Simulation summary

rock-salt ZrC by LDA -> DOS near E_F (about ±0.4 eV) 0.163 states/eV per atom
HfZr2GeO8 (Pm), Ga_Zr (site 1 of 2), 1 in 4 by PBEsol0 -> calculated maximum bandgap in the neighbourhood of the Fermi energy 4.807 eV, calculated electronic gap between occupied and empty levels 1.284 eV, net magnetic moment of the simulation cell (spin only) 1 Bohr magnetons, largest local spin magnetic moment μ_spin 0.594 Bohr magnetons
ordered In0.5Ga0.5S (R3m) by PBE+D3(BJ) -> atomic volume 23.7 Å3/atom
NbWMo2S8 (P3m1), Sc substituting for Mo (site 2 of 2), 1 in 6 by LDA -> DOS near E_F (about ±0.4 eV) 0.324 states/eV per atom
PtSiCSn (R3m), As_Sn (3-fold site), 12.5% As by rev-vdW-DF2 -> DOS near E_F (about ±0.4 eV) 0.252 states/eV per atom
ZnSiPAs(010) surface (Cc), 11.6 Å film by GGA-PBEsol -> VBM depth below vacuum 5.31 eV
ZrSeTe (P3m1), free-standing 2D crystal, 3 layers by r²SCAN -> DOS near E_F (about ±0.2 eV) 0.184 states/eV per atom
Mn2Fe3(001) surface (C2/m), 4.4 Å film by GGA-PBEsol -> mean nearest-neighbour (NN) spacing 2.379 Å, geometric slab thickness excluding atomic radii 3.561 Å, separation of the closest pair of atoms 2.371 Å
SrPbTi2O6 (P4mm) by MACE-MPA-0+D3(BJ) (machine-learned potential) -> atomic volume 12.3 Å3/atom
bcc In(001) surface, 5.7 Å film by revPBE -> E_vac − E_F 3.91 eV [lab value: In (I4/mmm): work function = 4.12 eV]
InGaNAs (R3m) by r²SCAN -> DOS near E_F (about ±0.2 eV) 0.075 states/eV per atom
RuGe2(111) surface (Fm-3m), 16.9 Å film by LDA (remark: doubtful: it includes the strain energy of another functional's geometry) -> surface energy γ 0.92 J/m^2